Re2CoSn3 (space group Cmmm)
functional: WC
density of states within about 0.2 eV of the Fermi level: 0.856 states/eV per atom

rhombohedral Cu₃Si₂ (space group R-3m)
functional: PBEsol
bulk modulus: 145 GPa

TlAsF6 (space group R-3), +3% biaxial strain in the (11-20) plane
functional: G0W0+BSE
binding energy of the lowest direct exciton: 2.714 eV
energy of the lowest bright exciton: 7.086 eV
refractive index at 589 nm with excitons: 1.566

A15 Ti3Ir (space group Pm-3n)
functional: HISS
calculated band gap: 0.00 eV
experiment: band gap = 0 eV (a metal, no gap)

L12 PtCu₃, +3% uniaxial deformation along [110]
functional: PET-OMAD-S (machine-learned potential)
energy relative to the unstrained cell: 4.790 meV/atom
uniaxial stress, positive in tension: 3.787 GPa

CoInO4 (space group P21/c)
functional: HSE06
remark: doubtful
calculated band gap: 0.75 eV

trigonal AgIrS₂ (space group P-3m1), same cell size and shape as NaIrS₂
functional: r2SCAN
remark: without LO-TO splitting
highest zone-center phonon: 327 cm-1

SrHSBr (space group P63mc)
functional: r2SCAN
volume: 28.3 Å³/atom

trigonal AlSF (space group P3m1)
functional: HISS
calculated band gap: 6.30 eV

orthorhombic Be₂CdSSe₂ (space group Cmc2₁)
functional: PBEsol
hole mass (harmonic mean over directions): 0.462 m_e
shear modulus (Hill average): 37.11 GPa
Young's modulus (Hill average): 95.20 GPa
Poisson's ratio (Hill average): 0.283
longitudinal speed of sound in a polycrystal: 5.111 km/s

LaCoH6 (space group R-3m), -0.5% biaxial strain in the (0001) plane
functional: PBE0
calculated band gap: 3.83 eV

trigonal Sc₂HfIr₂ (space group P-3m1), +1.5% uniaxial deformation along [11-20]
functional: PBEsol
calculated band gap: 0.00 eV

tetragonal MgMnSi (space group P4/nmm)
functional: vdW-DF-cx
remark: not the ground state
density of states within about 0.2 eV of the Fermi level: 0.537 states/eV per atom
spin polarisation near the Fermi level: -7.94 %
largest spin moment on one atom: 1.956 μB

orthorhombic ordered Hg₀.₇₅Zn₀.₂₅S₀.₅Te₀.₅ (space group Pmm2), -1.2% isotropic strain within the (001) plane
functional: PBEsol
remark: without LO-TO splitting
highest zone-center phonon: 258 cm-1

tetragonal YNbO4 (space group I41/a), +1.5% uniaxial strain along [001]
functional: r2SCAN
mean transverse strain: -0.267 %

trigonal Ga₃N₂As (space group P3m1), +1% isotropic strain within the (10-10) plane
functional: PBEsol+D3(BJ)
density of states within about 0.4 eV of the Fermi level: 0.112 states/eV per atom

cubic Pd₃In (space group Pm-3m), +1% uniaxial deformation along [001]
functional: TPSS
density of states within about 0.2 eV of the Fermi level: 0.816 states/eV per atom
mean Fermi velocity: 3.518 10⁵ m/s
energy relative to the unstrained cell: 0.222 meV/atom
uniaxial stress, positive in tension: 0.606 GPa

orthorhombic SrPdO₃ (space group Cmcm)
functional: PBEsol
formation energy: -1.52 eV/atom

L12 Fe3Ga (space group Pm-3m), +3% shear strain between [001] and [110]
functional: PBEsol
remark: without LO-TO splitting
highest zone-center phonon: 305 cm-1

tetragonal Pt₂CuIn (space group P4/mmm)
functional: PET-OMat-S (machine-learned potential)
lowest optical phonon at the zone centre (negative if imaginary): 90.00 cm⁻¹

orthorhombic TiRuSi₂ (space group Pmn2₁)
functional: PBEsol
density of states within about 0.2 eV of the Fermi level: 0.620 states/eV per atom

InAu2Al (space group P4/mmm)
functional: rMS-RPBEl
formation energy: -0.17 eV/atom

Mo2RuCu (space group Fm-3m)
functional: PBEsol
density of states within about 0.2 eV of the Fermi level: 1.332 states/eV per atom
mean Fermi velocity: 3.121 10⁵ m/s
Drude plasma energy (mean over directions): 5.735 eV
resistivity times mean free path, ρλ (mean over directions): 6.022 10⁻¹⁶ Ω m²

1T-TaSe2 (space group P-3m1), +1% uniaxial strain along [1-100]
functional: HSE06+D3(BJ)
volume: 20.3 Å³/atom
experiment: unstrained TaSe2 (P63/mmc): volume = 21.67 Å³/atom (diffraction)

tetragonal Zr₂Co (space group I4/mmm), same cell size and shape as Ti₂Co
functional: PBEsol
lowest optical phonon at the zone centre (negative if imaginary): 189.4 cm⁻¹

cubic ZrCu₂Ga (space group Fm-3m), uniaxial [111] strain of -2.25%, laterally clamped
functional: r2SCAN
density of states within about 0.2 eV of the Fermi level: 0.277 states/eV per atom
mean Fermi velocity: 7.935 10⁵ m/s
energy relative to the unstrained cell: 5.602 meV/atom
uniaxial stress, positive in tension: -5.763 GPa

tetragonal ordered Ga₀.₇₅Al₀.₂₅N (space group I-42m)
functional: PBEsol on HSE06 bands+SOC
electron mobility at 300 K (mean over directions): 1237 cm²/(V s)
electron mobility at 300 K (in the basal plane): 1262 cm²/(V s)
electron mobility at 300 K (along c): 1187 cm²/(V s)
electron mobility at 300 K (along the stress): 1187 cm²/(V s)
electron mobility at 300 K (across the stress, on average): 1262 cm²/(V s)
experiment: Ga0.75Al0.25N (alloy, amorphous): electron mobility = 63.1 cm²/(V s) (film, 4.6e+10 carriers per cm³, Hall mobility, undoped, pulsed laser deposited)

monoclinic NbTiGe₂ (space group P2/m), same cell size and shape as HfTiGe₂
functional: optB88-vdW
density of states within about 0.2 eV of the Fermi level: 0.597 states/eV per atom
mean Fermi velocity: 4.125 10⁵ m/s

tetragonal HfNb₂N (space group P4/nmm)
functional: MS1
volume: 14.9 Å³/atom

rhombohedral YPd₂Al (space group R-3m)
functional: r2SCAN
formation energy: -0.93 eV/atom

1T-TiS₂, -2% uniaxial deformation along [11-20]
functional: r²SCAN+D3(BJ)
mean transverse strain: 0.379 %

tetragonal BaSr₂In (space group I4/mmm)
functional: PBEsol
volume: 44.1 Å³/atom